Calculated properties

compound & symmetry & system & experimental value & theory & remark & result \\
\hline
GaInPSb & Cm & uniaxially strained by -2.4% along [001] & - & DFT (PBEsol) & - & E$_{strain}$ 2.739 meV/atom; uniaxial stress (tension positive) -1.307 GPa \\
RbOs2S6 & Fd-3m & - & - & DFT (PBEsol) & - & calculated band gap E$_g$ 0.00 eV \\
Ge2HfNbO6 & I4mm & P = 6 GPa & - & DFT (r2SCAN) & - & density of electronic states g(E) within roughly 0.2 eV on either side of the Fermi level 0.261 states/eV per atom \\
SnGe$_2$SiO$_8$ & C2/m & uniaxially strained by -0.5% along [001] & - & DFT (PBEsol) & - & a 8.818 angstrom; unit cell dimension b 5.874 angstrom; c lattice constant 4.461 angstrom; calculated density 6.038 g/cm³; average distance from each atom to its closest neighbor 1.845 angstrom; shortest O–X distance (X in the first shell) 1.776 angstrom \\
GaAl4As5 & I-4 & on the lattice of GaAl4P5 & - & RPBE & - & calculated band gap E$_g$ 1.35 eV \\
Sb$_2$Te$_2$Se & - & two-dimensional (2D) nanosheet & - & DFT (PBEsol) & - & electron affinity (EA) 4.14 eV \\
SnSi$_3$ & P$\bar{4}$m2 & (110) plane strained biaxially by +1% & - & DFT (PBE) & - & calculated E$_g$ (direct) 0.461 eV \\
TaSbO5 & Pm & - & - & DFT (PBE) & doubtful & direction-averaged hole mass m$_h$ (harmonic mean) 2.181 m_0 \\
V$_2$MnSr$_2$O$_9$ & P2$_1$ & - & - & PBE+U & - & a 8.297 angstrom; unit cell dimension b 5.857 angstrom; c lattice constant 9.073 angstrom; conventional unit cell angle β 114.5 degrees \\
orthorhombic ZnGeN2 & Pna21 & +1% biaxial strain in the (001) plane & - & DFT (PBE) & - & longest N–X distance (X = first-shell neighbor) 2.084 angstrom; relative change in the (001) interplanar spacing -0.478 % \\
Hg$_2$MgS$_2$Se & P3m1 & - & - & SevenNet-0 (machine-learned potential) & - & formation enthalpy -0.53 eV atom⁻¹ \\
SnPbS$_2$ & R$\bar{3}$m & (11$\bar{2}$0) plane strained biaxially by +0.5% & - & DFT (PBEsol) & - & mean atomic volume 24.8 A^3/atom \\
Pb4S3Se & Cmmm & +3% biaxial strain in the (001) plane, other dimensions held & - & PET-OMat-S (machine-learned potential) & - & E$_{strain}$ 17.01 meV/atom; average in-plane stress (tensile positive) 3.041 GPa \\
SeBr & Aea2 & at 8 GPa & - & DFT (LDA) & doubtful: the gap is so narrow that the bands may be inverted & direction-averaged hole mass m$_h$ (harmonic mean) 0.490 m_0 \\
ZnGa2Te4 & I-4 & on the lattice of CdGa2Te4 & - & DFT (LDA) & - & direction-averaged hole mass m$_h$ (harmonic mean) 0.220 m_0 \\
Cu$_9$NiPt$_2$ & P4/mmm & (110) plane strained biaxially by -2% & - & DFT (LDA) & - & mean atomic volume 11.4 A^3/atom \\
TaKS$_3$ & R3c & - & - & DFT (PBEsol) & - & formation enthalpy -1.04 eV atom⁻¹ \\
Hf$_2$Ba$_2$P$_3$Br$_3$ & P$\bar{6}$m2 & - & - & DFT (PBE) & - & formation enthalpy -1.27 eV atom⁻¹ \\
Mo$_2$N & P$\bar{3}$1m & - & Mo2N (phase not stated): formation enthalpy = -19.5 kcal/mol, or -0.282 eV/atom (298.15 K, combustion calorimetry) & DFT (PBE) & doubtful: it includes the strain energy of another functional's geometry & formation enthalpy -0.27 eV atom⁻¹ \\
InZnGaO$_4$ & R3m & under 7.5 GPa & - & DFT (PBEsol) & doubtful & direction-averaged hole mass m$_h$ (harmonic mean) 1.076 m_0 \\
Ti$_8$N$_5$ & P$\bar{4}$m2 & - & - & DFT (PBEsol) & - & density of electronic states g(E) within roughly 0.4 eV on either side of the Fermi level 0.548 states/eV per atom \\
SiCO$_4$ & P2$_1$ & - & - & DFT (PBEsol) & - & incompressibility 59 GPa \\
CdTe & - & (001) plane strained biaxially by +1.5% & unstrained CdTe (F-43m): volume = 34.01 Å³/atom (diffraction) & PET-OMAD-S (machine-learned potential) & - & mean atomic volume 34.6 A^3/atom \\
Pd$_5$Co$_2$Fe$_3$ & C2/m & (100) plane strained biaxially by +1.6% & - & DFT (PBE) & - & a 13.54 angstrom; unit cell dimension b 3.854 angstrom; c lattice constant 5.454 angstrom; calculated density 9.753 g/cm³; average distance from each atom to its closest neighbor 2.639 angstrom; shortest Co–X distance (X in the first shell) 2.645 angstrom \\